Simulation summary

We ran PBEsol on the BeHg3Te4(100) surface (I-42m, tetragonal) (t_film = 12.6 Å) (remark: doubtful: the cells may differ in a second way, such as a distortion that only some of them made, so their differences needn't come from the stated change) and found that its surface energy per unit area is 0.5 J/m^2. When a zinc-on-germanium substitution in BaMg2AgGe (I4mm, tetragonal) (1 in every 5 substituted) is calculated with r²SCAN, the ΔE_sub is 1.4 eV. When a (10-10) surface slab of Hf6AgSb2 (ca. 13 Å thick, in the ordered crystal's own setting, outermost Hf sites occupied by Zr) is calculated with HSE06, the average DOS within approximately ±0.2 eV of the Fermi level is 0.635 states/eV per atom. We ran r²SCAN+D3(BJ)-ATM on ordered Mg0.4Zn0.6O (C2, monoclinic) and found that its orientationally averaged effective hole mass (harmonic average) is 1.040 mₑ. We ran MS1 on Pb substituting for Bi in Bi2Se3O10 (C2/c) (1 in 4) and found that its total spin magnetic moment of the cell is 1 Bohr magnetons and its largest atomic spin magnetic moment is 0.302 Bohr magnetons. When the (110) surface of MnFe2Ni3 (Amm2) (7.4 Å film) is calculated with PBEsol, the net spin moment is 1.7 Bohr magnetons per atom. We ran r²SCAN on Li4H4Zn4C4SeO15 (Cm) and found that its calculated widest DOS gap near the Fermi level E_F is 3.539 eV and its calculated energy of the lowest unoccupied state relative to the highest occupied state is 3.539 eV. We ran AM05 on LiRhS2 (P-3m1) and found that its C44 is 33.60 GPa, its ν_VRH is 0.263, its longitudinal wave velocity of the polycrystalline aggregate is 5.263 km s⁻¹, its transverse acoustic velocity v_T in polycrystalline form is 2.985 km s⁻¹ and its Debye temperature (elastic) is 395.9 K. We ran HSE06 on the Mg5Pd4Sn(110) surface (P4/mmm, tetragonal) (t_film = 8.8 Å) and found that its calculated band-gap energy is 0.0 eV. When a neutral P vacancy (site 1 of 4) in Ga4Al3P7 (Imm2) (28-atom cell, from the pure elements) is calculated with r²SCAN+D3(BJ)-ATM, the formation energy E_f is 4.3 eV. We ran r²SCAN+SOC on TaP (I41md) (remark: doubtful: it includes the strain energy of another functional's geometry) and found that its heat of formation is -1.0 eV atom⁻¹. When the lithium zinc orthogermanate(010) surface (Pmn2_1, orthorhombic) (t_film = 11.0 Å) is calculated with r²SCAN, the electron affinity χ is 2.5 eV. When the IrRh3(110) surface (Pmmm, orthorhombic) (t_film = 8.8 Å) is calculated with HSE06 (remark: doubtful: it includes the strain energy of another functional's geometry), the surface energy per unit area is 2.4 J/m^2. We ran LDA on MgCu4In (F-43m) and found that its average DOS within approximately ±0.4 eV of the Fermi level is 0.384 states/eV per atom. When MgHg2Zn2Se5 (I-4m2, tetragonal) is calculated with r²SCAN, the calculated minimum vertical band gap is 0.859 eV. When a (110) film of SrTiF6 (about 9 Å thick (on the ordered crystal's own axes), with Br for the outermost F) is calculated with PBEsol, the largest atomic spin magnetic moment is 0.250 Bohr magnetons. We ran PBEsol on the La2H5(110) surface (I4_1/amd, tetragonal) (t_film = 5.8 Å) and found that its slab thickness d between the centres of the outermost atoms is 4.009 Å and its shortest interatomic distance is 2.238 Å. We ran PBEsol on Cr8Co (C2/m, monoclinic) and found that its average DOS within approximately ±0.4 eV of the Fermi level is 1.046 states/eV per atom, its near-E_F spin polarization is 7.78 % and its largest atomic spin magnetic moment is 1.253 Bohr magnetons. We ran r²SCAN+D3(BJ)-ATM on a neutral Se vacancy (site 4 of 4) in Hf3Sn2S2Se8 (P-3m1) (45-atom cell, from the pure elements) (remark: doubtful: it includes the strain energy of another functional's geometry) and found that its formation energy E_f is 4.0 eV. When the MgSc2Ir(110) surface (P4/mmm, tetragonal) (t_film = 8.8 Å) is calculated with PET-OMAD-S (machine-learned potential), the surface energy per unit area is 1.1 J/m^2. We ran r²SCAN on a silver-on-copper substitution in CuHfP2 (P4/nmm, tetragonal) (1 in every 8 substituted) and found that its a-axis length is 3.593 Å, its c-axis lattice parameter is 9.327 Å, its mean dopant-site bond length (CN = 8) is 2.569 Å and its relative change in mean atomic volume is 1.673 %. We ran HSE06 on the Y2Fe3Al(10-10) surface (P6_3/mmc, hexagonal) (t_film = 13.4 Å) and found that its WF is 2.7 eV. When α-GeSe (Pnma) is calculated with SCAN+rVV10, the calculated widest DOS gap near the Fermi level E_F is 0.967 eV and the calculated energy of the lowest unoccupied state relative to the highest occupied state is 0.967 eV. In the lab, GeSe (Pnma) shows a band gap of 1.2 eV (optical). When a sheet of Sn4TeS7 (P3m1) (1 layer) is calculated with LDA (remark: doubtful), the E_vac − E_VBM is 6.4 eV. We ran r²SCAN on the (100) surface of SrAu2Al2 (P4/nmm) (4.4 Å film) (remark: doubtful) and found that its average DOS within approximately ±0.2 eV of the Fermi level is 0.499 states/eV per atom. We ran r²SCAN-L on WNi3Zn2 (P4/mmm) (remark: doubtful: it includes the strain energy of another functional's geometry) and found that its heat of formation is -0.1 eV atom⁻¹. When the WRh5(010) surface (Amm2, orthorhombic) (t_film = 4.1 Å) is calculated with r²SCAN, the average DOS within approximately ±0.2 eV of the Fermi level is 1.295 states/eV per atom. When Sr2Ga3 (Cmcm, orthorhombic) is calculated with PBEsol, the bulk modulus K is 39 GPa. We ran HSE06 on an arsenic-on-germanium substitution (site 3 of 3) in ZrCo6Ge6 (Immm, orthorhombic) (1 in every 12 substituted) and found that its average DOS within approximately ±0.4 eV of the Fermi level is 0.313 states/eV per atom. When AlPSiS (P3m1, trigonal) is calculated with rVV10, the wavenumber of the lowest-lying optical phonon at the Brillouin zone centre (negative if imaginary) is 96.32 cm-1. When a neutral hafnium-on-titanium antisite defect (site 1 of 2) in ordered Hf0.25Ti0.75O2 (Immm, orthorhombic) (36-atom host supercell, chemical potentials taken from the elemental phases) is calculated with rSCAN (remark: doubtful: it includes the strain energy of another functional's geometry), the formation energy E_f is -1.3 eV. When a (110) surface slab of MgPd2Cu (~11 Å thick, outermost Cu replaced by Au) is calculated with HSE06, the average DOS within approximately ±0.2 eV of the Fermi level is 0.183 states/eV per atom.